According to TPSS, ordered Zr₀.₅Ti₀.₅O₂ (space group Pmma, no. 51) (remark: doubtful: it includes the strain energy of another functional's geometry) has a ΔE_f of -3.2 eV atom⁻¹. When ZrTiO4 (alloy, Pbcn) is measured, the formation enthalpy is -2024 kJ/mol (298 K, oxide-melt solution calorimetry).
According to DFT-PBEsol, rhombohedral perovskite lanthanum cobalt oxide has a ΔE_f of -2.3 eV atom⁻¹. When it is measured, the formation enthalpy is -1232 kJ/mol, or -2.554 eV/atom (powder, 298.15 K, acid solution calorimetry).